Computed values

* RbVO2 (rubidium vanadium oxide) (I-42d): r²SCAN+U mean atomic volume 17 A^3/atom
* LiMnTiO4 (Imma): DFT-r2SCAN mean atomic volume 10 A^3/atom
* LiAlB2 (lithium aluminum boride) (R3m): DFT-r2SCAN mean atomic volume 11 A^3/atom
* BaSrVO4 (barium strontium vanadium oxide) (Cmcm): r²SCAN+U mean atomic volume 14 A^3/atom
* Co2Br3Cl (P3m1): r²SCAN+rVV10 mean atomic volume 24 A^3/atom
* cubic antiperovskite Ca3SnO: DFT-r2SCAN mean atomic volume 22 A^3/atom; vs observed: volume = 22.59 Å³/atom (diffraction)
* Ba2La3Ti3O12 (barium lanthanum titanium oxide) (P4/mmm): DFT-PBE mean atomic volume 14 A^3/atom
* θ-tantalum nitride, no spin: DFT-r2SCAN mean atomic volume 11 A^3/atom; vs observed: TaN (P-6m2): volume = 10.78 Å³/atom (diffraction)